First-principles data

At the HSE06 hybrid DFT level, GdFeO3-type YTiO3 shows a unit cell dimension a of 5.699 angstrom, a b-axis lattice constant of 7.591 angstrom and a unit cell dimension c of 5.317 angstrom. In the lab, it shows a = 5.679 Å (293 K, diffraction, on the paper's own axes). At the PBE+D3 level, B1 titanium carbide shows a unit cell dimension a of 4.291 angstrom. Experiment gives TiC (Fm-3m) a = 4.328 Å (B1 (NaCl), MC_x). According to LAK, brownmillerite-type dicalcium ferrite has a heat of formation of -2.51 eV per atom. In the lab, it shows a formation enthalpy of -511.3 kcal/mol (298 K). At the DFT (PBEsol) level, C14 zirconium dialuminide in P63/mmc shows a unit cell dimension c of 8.699 angstrom. Experiment gives it a = 5.271, c = 8.758 Å (C14). At the r2SCAN0 level, n = 2 Ruddlesden–Popper Sr3Ti2O7 shows a heat of formation of -3.44 eV per atom. At the PET-MAD (a learned potential that was trained on r2SCAN), at its own relaxed structure and not DFT's level, Ag1 Zr2 in I4/mmm shows a heat of formation of -0.10 eV per atom. According to vdW-DF2, 1T-ZrSe2 in P-3m1 has a heat of formation of -1.38 eV per atom. According to optB88-vdW, face-centered cubic palladium has an isotropic shear modulus of 42.6 GPa, an aggregate Young's modulus of 118 GPa, a Poisson's ratio (polycrystalline average) of 0.384, a c11 of 199 GPa, a c12 of 154 GPa and a c13 of 154 GPa. Experimentally, it has a shear modulus of 46.15 GPa (cubic, 298 K), a Young's modulus of 115 GPa (fcc, 293 K, static), a Poisson's ratio of 0.39 (fcc), a C11 of 227 GPa (fcc, 300 K) and a C12 of 176.04 GPa (single crystal, 300 K).